Calculated properties

## ZrMoN2 (P-3m1)
DFT (LDA) results
remark: doubtful
density of states within about 0.2 eV of the Fermi level: 0.335 states/eV per atom

## Ti2MnCdO6 (R-3), R-3 ordered phase, 0% dissimilar pairs
RPBE results
remark: not the ground state
largest spin moment on one atom: 4.474 μB
energy relative to the R3 order: 0.328 meV/atom

## HfNb2N3 (P4/mmm)
revPBE results
remark: doubtful: it includes the strain energy of another functional's geometry
formation energy: -1.25 eV/atom

## zinc-blende CdO
PBE+D4 results
remark: doubtful
shear modulus (Hill average): 13.44 GPa
Young's modulus (Hill average): 38.57 GPa
elastic constant C11: 104.1 GPa
elastic constant C12: 94.89 GPa
elastic constant C44: 26.51 GPa
Poisson's ratio (Hill average): 0.434

## AlGaInP3 (P3m1)
DFT-PBE results
shear modulus (Hill average): 41.19 GPa
Young's modulus (Hill average): 103.7 GPa
elastic constant C11: 132.8 GPa
elastic constant C12: 43.56 GPa
elastic constant C13: 36.15 GPa

## BeCdSSe (P3m1)
RPBE+U results
calculated band gap: 1.12 eV

## In3P2As (Imm2)
PET-MAD-S 1.6 (machine-learned potential) results
shear modulus (Hill average): 27.79 GPa
Young's modulus (Hill average): 72.47 GPa
Poisson's ratio (Hill average): 0.304
Vickers hardness (empirical estimate): 4.196 GPa
longitudinal speed of sound in a polycrystal: 4.439 km/s
transverse speed of sound in a polycrystal: 2.355 km/s

## wurtzite LiF (P63mc), (11-20) in-plane biaxial strain of -2%
DFT-PBEsol results
volume: 9.8 Å³/atom
experimental value: unstrained LiF (Fm-3m): volume 8.17 Å³/atom (diffraction)

## Pb2CGe (P-4m2)
LAK results
formation energy: 0.96 eV/atom

## MoSSe (P-6m2), +6.75% shear, axes [11-20] and [1-100]
GFN1-xTB (tight binding) results
mean electron effective mass: 0.84 m_e

## AlAuNd (P63/mmc)
MACE-MPA-0 (machine-learned potential) results
remark: without LO-TO splitting
highest zone-center phonon frequency: 256 cm-1

## Fe6CoMn (Pmm2), pressurized to 8 GPa
CHGNet 0.3.0 (machine-learned potential) results
volume: 10.0 Å³/atom